Ag2GeS3 in Cmc21
functional: HSE
calculated max. energy gap near E_F: 1.641 eV
calculated energy separation between the highest filled and lowest empty states: 1.641 eV
measured: band gap 2.04 eV (powder, UV-vis diffuse reflectance)

SeO2 in P212121, N substituting for O (1-fold site), 1 in 16
functional: rVV10
remark: doubtful
calculated max. energy gap near E_F: 1.818 eV

ordered Cd₀.₇₅Zn₀.₂₅S₀.₁₂₅Se₀.₈₇₅ in P3m1, neutral V_{Se} (site 5 of 7), supercell size: 48 atoms
functional: DD-r²SCANH
calculated max. energy gap near E_F: 1.931 eV
calculated energy separation between the highest filled and lowest empty states: 1.931 eV

Hf2SnS6, neutral Hf vacancy in a sheet, 36-atom cell
functional: HSE
calculated max. energy gap near E_F: 1.681 eV
calculated energy separation between the highest filled and lowest empty states: 1.681 eV